First-principles data

| Compound | Symmetry | Functional | Volume [Å³ per atom] | measured |
|---|---|---|---|---|
| Cl6 Li1 Pb1 Pu1 | P3̄1c | r2SCAN+U | 28.0 | - |
| NbRhPtZn | I-4m2 | r2SCAN | 14.9 | - |
| Cl6 Li1 Tl2 U1 | P2₁/c | r2SCAN+U | 28.4 | - |
| P1 Ru1 Y1 | P6̄2m | r2SCAN | 17.0 | - |
| ordered Ca₅Ge₂.₂₅Si₀.₇₅O₁₁ | P1 | r2SCAN | 13.4 | - |
| Cs1 H6 Mn1 Rb2 | Fm3̄m | r2SCAN | 17.7 | - |
| N3 Zr4 | I4/mmm | r2SCAN | 13.8 | - |
| C₂₀H₁₇N₃O₃ | P1 | r2SCAN+rVV10 | 9.4 | volume 10.45 Å³/atom (293 K, diffraction) |
| Er2Ni2Pb | Cmmm | r2SCAN | 20.1 | - |
| Al2 V1 W5 | P4̄m2 | r2SCAN | 15.1 | - |
| TaAu4 | I4/mmm | r2SCAN | 17.5 | - |
| In1 Y2 Zn16 | R3m | r2SCAN | 15.9 | - |